DFT results

PBE predicts that BaAg2Se2 (space group I4/mmm) (+1% biaxial strain in the (001) plane) has a cell volume per atom of 26 Å³ per atom.
HSE06@PBE gives rock-salt potassium fluoride a calculated bandgap energy of 8.4 eV. Experiment gives it a band gap of 10.8 eV.
vdW-DF-cx predicts that hexagonal CuSe (copper(II) selenide) (space group P6_3mc, hexagonal) has an electronic density of states near the Fermi level (within about 0.2 eV) of 0.766 states/eV per atom, an average v_F of 4.649 10⁵ m/s and an energy relative to the P63/mmc phase of 23.01 meV/atom.
r²SCAN gives rutile VO2 (space group P42/mnm) an electronic density of states near the Fermi level (within about 0.2 eV) of 0.461 states/eV per atom, a DOS spin polarization near E_F of 100 % and a highest spin magnetic moment among all atomic sites of 1.127 μB.
PBE gives orthorhombic Zr3Co2Si7 (space group Cmmm, orthorhombic) a highest spin magnetic moment among all atomic sites of 0.000 μB.
LAK gives CuIn2AsS2 (space group I-4m2) (remark: doubtful: it includes the strain energy of another functional's geometry) an E_f of -0.6 eV per atom.
PBEsol predicts that Bi2InGaO6 (space group P-6m2) (at 6 GPa) has a cell volume per atom of 14 Å³ per atom.
PBEsol predicts that monoclinic HfZr3Si2Ge2 (space group Pm, monoclinic) has a calculated bandgap energy of 0.0 eV.
LDA predicts that α-quartz silica (space group P3_221, trigonal) (external pressure of 4.5 GPa) has a volumetric change of -9.377 %.
PBE gives K3NaCr2O8 (space group P-3m1) (-2% uniaxial strain along [0001]) a lowest Γ-point phonon frequency excluding acoustic modes (imaginary reported as negative) of 29.37 cm-1, an average high-frequency dielectric constant of 2.741, a long-wavelength refractive index n_∞ averaged over polarisation directions of 1.656 and an optical anisotropy Δn (n_e − n_o) of 0.016. Experimentally, unstrained K3NaCr2O8 (P-3m1) has a refractive index of 1.736 (at 589 nm, greatest principal value).
PBEsol predicts that trigonal ScAlN2 (space group P3m1, trigonal) (keeping the GaAlN2 lattice) has a calculated bandgap energy of 3.0 eV.
SevenNet-l3i5 (machine-learned potential) gives A15 trivanadium silicide (space group Pm-3n, cubic) a bulk elastic modulus of 178 GPa. Measurements on V3Si (Pm-3n) find a bulk modulus of 176.37 GPa (298 K, adiabatic).